Na2Ta4O11 [R-3c], on the r2SCAN structure; mBJ; calculated band-gap energy: 4.91 eV [measured: band gap = 4.1 eV (powder, UV-vis diffuse reflectance)]
zinc blende CuF; r²SCANh; calculated band-gap energy: 0.00 eV
alpha-LiFePO4; r²SCAN+rVV10; calculated band-gap energy: 1.34 eV
ferroelectric LiTaO3 [#161], on the r2SCAN structure; PBE0; calculated band-gap energy: 6.19 eV [measured: band gap = 4.7 eV]